First-principles data

We ran PBE0 on cobalt(II) tantalate (CoTa2O6) (P42/mnm, #136) and found that its largest local magnetic moment (spin contribution) is 2.729 Bohr magnetons.

We ran HSE12s on Mn3IrRhSe8 (Cm) (at 1 GPa) (remark: not the ground state) and found that its largest local magnetic moment (spin contribution) is 4.529 Bohr magnetons.

We ran r2SCAN on Sr2MnWO6 (P21/c, #14) ((100) in-plane biaxial strain of +2.4%) (remark: not the ground state) and found that its largest local magnetic moment (spin contribution) is 4.356 Bohr magnetons, its strain energy E_s is 10.89 meV atom⁻¹ and its average in-plane stress (tensile positive) is 5.538 GPa. Experimentally, unstrained Sr2MnWO6 (P21/c) has an ordered moment of 4.54 μB (for Mn, 2.4 K, neutron powder diffraction).

We ran PBEsol+SOC on TiNiO3 (R3c, #161) (remark: not the ground state) and found that its largest local magnetic moment (spin contribution) is 1.495 Bohr magnetons and its max. abs. orbital moment on a single atom is 0.124 Bohr magnetons. Experiment gives TiNiO3 (R-3) an ordered moment of 2.3 μB (for Ni, neutron diffraction).

We ran PBEsol on Co4P6N12O (I-43m, #217) (remark: not the ground state) and found that its largest local magnetic moment (spin contribution) is 2.466 Bohr magnetons.

We ran mBJ on MgMnO2 (P21/m, #11) (shear strain of +2.25% between the [100] and [010] directions) and found that its largest local magnetic moment (spin contribution) is 4.466 Bohr magnetons.

When CdMn3Se2Te2 (R3m, #160) (under 2 GPa pressure) is calculated with HSE06 (remark: not the ground state), the largest local magnetic moment (spin contribution) is 4.643 Bohr magnetons.

When RbErS2 (R-3m) is calculated with HSE06, the largest local magnetic moment (spin contribution) is 2.964 Bohr magnetons.

We ran PBE+U on Tl14Mn2O9 (P3) and found that its largest local magnetic moment (spin contribution) is 4.510 Bohr magnetons.

When CaFeTeO6 (P312, #149) (↑↑↓ spin order) is calculated with HSE06, the largest local magnetic moment (spin contribution) is 1.964 Bohr magnetons.

When potassium pentafluoromanganate(III) (K2MnF5) (P4/mmm, #123) is calculated with r2SCANh (remark: not the ground state), the largest local magnetic moment (spin contribution) is 3.755 Bohr magnetons.

We ran r2SCAN+rVV10 on Tl2MnSiS4 (I-42m, #121) (same cell size and shape as Tl2MnSiSe4) and found that its largest local magnetic moment (spin contribution) is 4.442 Bohr magnetons.